With PBEsol, we obtain for orthorhombic Cu3 Rh1 in Cmmm (remark: without LO-TO splitting) a top optical phonon of 280 cm-1. Calculations on CaBiSe3 in C2/m (on the lattice of BaBiSe3) with r2SCAN (remark: without LO-TO splitting) yield a top optical phonon of 215 cm-1. Calculations on infinite-layer CaCuO2 (uniaxial ε_[110] = +1.5%, ε⊥ = 0) with HSE06 (remark: without LO-TO splitting) yield a top optical phonon of 571 cm-1. Experiment gives CaCuO2 (infinite-layer, P4/mmm) a highest zone-centre phonon of 573 cm⁻¹ (film, 300 K, infrared reflectivity). Calculations on GeSn3O8 in Pmmm with PBEsol (remark: without LO-TO splitting) yield a top optical phonon of 792 cm-1. With PBEsol, we obtain for monoclinic Ba1 S4 Sr1 Zr1 in P2_1/m (in the BaSrTiS4 lattice) (remark: without LO-TO splitting) a top optical phonon of 426 cm-1. With PBEsol, we obtain for LaHg3Al in I4mm (+1% biaxial strain in the (001) plane) (remark: without LO-TO splitting) a top optical phonon of 306 cm-1. Calculations on cubic O1 Sc3 Zr1 in Pm-3m with PBEsol (remark: without LO-TO splitting) yield a top optical phonon of 356 cm-1. With MACE-MPA-0 (machine-learned potential), we obtain for tetragonal As2 Ba2 Cd2 O1 in I4/mmm (in the Ba2Mg2As2O lattice) (remark: without LO-TO splitting) a top optical phonon of 451 cm-1.